Crystal  Symmetry  Case  Theory  Remark  Result  experiment
Fe3Ir2Ni5  P3m1, trigonal  -  MACE-MPA-0 (machine-learned potential)  -  single-crystal elastic constant C44 60.78 GPa; Voigt-Reuss-Hill Poisson ratio ν_VRH 0.333; isotropic aggregate V_P 5.126 km/s; polycrystalline shear wave velocity 2.564 km/s; Θ_D (elastic) 371.1 K  -
ordered NaSe0.5S0.5  P6_3mc, hexagonal  -1.6% biaxial strain in the (10-10) plane  DFT (LDA)  -  effective mass of electrons 0.34 m0  -
Cd5ZnS3Se3  P3m1  -2.25% biaxial strain in the (10-10) plane  AM05  -  hole effective mass m_h* harmonically averaged over directions 0.287 m0  -
Zr2Fe2Cu  C2/c, monoclinic  -  PET-OMat-S (machine-learned potential)  -  mean atomic volume 15.7 Å^3/atom  -
Zr4N2O5  I4cm, tetragonal  +2% biaxial strain in the (110) plane, other dimensions held  DFT-PBEsol  -  calculated electronic band gap 2.29 eV  -
ordered Ge5Sn1.5Si0.5C  Cm, monoclinic  +1.2% uniaxial strain along [010]  DFT-PBEsol  -  mean atomic volume 21.5 Å^3/atom  -
Fe3Co3Pt2  Fmmm, orthorhombic  -  DFT (r2SCAN)  doubtful: it relaxed to a cell whose proportions differ from the given one's by over 8%  electronic DOS in a window of about ±0.2 eV centered on the Fermi energy 0.667 states/eV per atom; electron spin polarization in an energy window around E_F -62.36 %; highest spin moment of any atom 3.220 Bohr magnetons  -
ordered Sn0.5GeSi1.5N4  Cc, monoclinic  -  GW (G₀W₀@PBEsol)  -  calculated electronic band gap 4.27 eV  -
Pb2TiO4  I4/mmm, tetragonal  -  DFT-PBEsol  doubtful  effective mass of electrons 0.66 m0  -
MgAu2F12  P-4m2, tetragonal  at 1 GPa  B3LYP  -  calculated electronic band gap 3.51 eV  -
SrCoPdO6  P-31c, trigonal  -  DFT (r2SCAN)  -  formation energy -1.20 eV/atom  -
VSn  P6/mmm, hexagonal  +1% biaxial strain in the (10-10) plane  DFT-PBEsol  -  mean atomic volume 19.5 Å^3/atom  -
Zr3Pd2NiAl3  P-62m, hexagonal  -1% uniaxial strain along [11-20]  DFT (r2SCAN)  -  mean atomic volume 17.0 Å^3/atom  -
AlIn2N2P  P3m1, trigonal  +2.25% shear strain between [11-20] and [1-100]  TM  -  calculated electronic band gap 0.00 eV  -
KBiHf2O6  R3  -  DFT-PBEsol  -  mean atomic volume 13.7 Å^3/atom  -
Cs2PbCrCl6  Fm-3m  spins ferromagnetic  DFT-PBEsol  -  single-crystal elastic constant C12 17.49 GPa; single-crystal elastic constant C44 9.76 GPa; Voigt-Reuss-Hill Poisson ratio ν_VRH 0.315; isotropic aggregate V_P 3.470 km/s; polycrystalline shear wave velocity 1.804 km/s; Θ_D (elastic) 195.4 K  -
In3GaAs3Sb  Cm  -  PET-MAD-S 1.6+D3(BJ) (machine-learned potential)  -  mean atomic volume 28.1 Å^3/atom  -
Ag2GeS3  Cmc2_1, orthorhombic  -2.4% uniaxial strain along [010]  LC-ωPBE  -  calculated minimum vertical band gap 6.913 eV  unstrained Ag2GeS3 (Cmc21): smallest direct gap = 2.13 eV (powder, UV-vis diffuse reflectance)
UFe6Ge6  P6/mmm, hexagonal  -  PBEsol+SOC  -  calculated electronic band gap 0.00 eV  -
Mg3Zn3S2Se4  P3m1, trigonal  -  PET-MAD-S 1.6 (machine-learned potential)  -  mean atomic volume 23.3 Å^3/atom  -
Fe5B2Ga  I4/mcm  -  SevenNet-l3i5 (machine-learned potential)  -  softest optical mode frequency at q = 0 (negative if unstable) 110.5 cm⁻¹  -
TiCoNi2  P4/mmm  +2% biaxial strain in the (001) plane, other dimensions held  PBEsol+DMFT  -  largest screened d-shell local moment in the paramagnetic phase 0.355 Bohr magnetons; max. d-shell μ_inst 1.616 Bohr magnetons; quasiparticle mass enhancement 1.601  -
Mg4Pb  P-3m1, trigonal  -  DFT (r2SCAN)  -  mean atomic volume 24.2 Å^3/atom  -
GeFe2O4  Fd-3m, cubic  -  DFT-PBEsol  -  electronic DOS in a window of about ±0.4 eV centered on the Fermi energy 0.461 states/eV per atom; electron spin polarization in an energy window around E_F -98.94 %; highest spin moment of any atom 3.560 Bohr magnetons  ordered moment = 3 μB (for Fe, give or take 0.1, in a non-coplanar order with six propagation vectors, by neutron diffraction, on a single crystal)
SrPbMgH6  P3m1, trigonal  -  N12  -  Θ_D (elastic) 363.7 K  -
Hg2MgSTe2  I-4m2, tetragonal  -0.5% biaxial strain in the (110) plane  GAM  -  E(ε) − E(0) 0.243 meV atom⁻¹; mean in-plane normal stress in the tension-positive convention -0.183 GPa  -
Ni8Al2P  Immm, orthorhombic  -  PET-OMat-S (machine-learned potential)  -  G_H 62.01 GPa; VRH-averaged elastic modulus E 166.4 GPa; Voigt-Reuss-Hill Poisson ratio ν_VRH 0.342; isotropic aggregate V_P 5.946 km/s; polycrystalline shear wave velocity 2.916 km/s; Θ_D (elastic) 432.2 K  -
ZnNiN  P4/mmm, tetragonal  on the lattice of MgNiN  WC  -  net magnetization 0.00 μB per atom  -
Cs2InH5  P4/mmm, tetragonal  -1% uniaxial strain along [110]  BLYP  -  effective mass of electrons 0.42 m0  -
PtV2Te6  C2/m, monoclinic  -  MS-B86bl  -  calculated electronic band gap 0.00 eV  -
Ag5Cd2  P-1, triclinic  -  vdW-DF-cx  -  calculated electronic band gap 0.00 eV  -
Fe3PbTe2  P6_3/mmc, hexagonal  -  HSE03  -  calculated electronic band gap 0.00 eV  -